Simulation summary

We ran PBEsol on In<sub>2</sub>GaAs<sub>3</sub> [Imm2] and found that its average volume per atom is 26.3 Å3/atom.
We ran PBEsol on phi-AgIn2 [I4/mcm] and found that its average volume per atom is 21.7 Å3/atom. Experimentally, AgIn2 (I4/mcm) has a volume of 22.17 Å³/atom (diffraction).
We ran SevenNet-l3i5+D3(BJ) (machine-learned potential) on Zn4SSe3 [R3m] and found that its average volume per atom is 21.9 Å3/atom.
We ran MACE-MPA-0 (machine-learned potential) on PdNiSi<sub>2</sub> [Pmn2<sub>1</sub>] and found that its average volume per atom is 13.5 Å3/atom.
When BiSb<sub>3</sub>Se<sub>2</sub>Te<sub>4</sub> [Pm] is calculated with MACE-MPA-0+D3(BJ) (machine-learned potential), the average volume per atom is 30.5 Å3/atom.
We ran rigid-ion Morse (force field) on ordered Mg<sub>0.5</sub>Zn<sub>0.5</sub>Sn<sub>0.25</sub>Ge<sub>0.75</sub>O<sub>3</sub> [R3] and found that its average volume per atom is 10.2 Å3/atom.
When α-vanadium(V) oxide [Pmmn] is calculated with LDA (remark: doubtful: it relaxed to a cell whose proportions differ from the given one's by over 8%), the average volume per atom is 11.6 Å3/atom. Experiment gives it a volume of 12.65 Å³/atom (diffraction).
When ordered HgS<sub>0.5</sub>Se<sub>0.5</sub> [P3m1] is calculated with PBEsol, the average volume per atom is 27.2 Å3/atom.
When Sc<sub>5</sub>InN<sub>6</sub> [C2/m] is calculated with PET-MAD-S 1.6 (machine-learned potential), the average volume per atom is 11.5 Å3/atom.
When fcc cobalt is calculated with MEAM (force field), the average volume per atom is 11.1 Å3/atom. Measurements on it find a volume of 11.13 Å³/atom (diffraction).
We ran CHGNet 0.3.0 (machine-learned potential) on NbW2Mo [Cmm2] and found that its average volume per atom is 16.6 Å3/atom.
When CrCo<sub>2</sub> [I4/mmm] is calculated with PBEsol, the average volume per atom is 10.3 Å3/atom.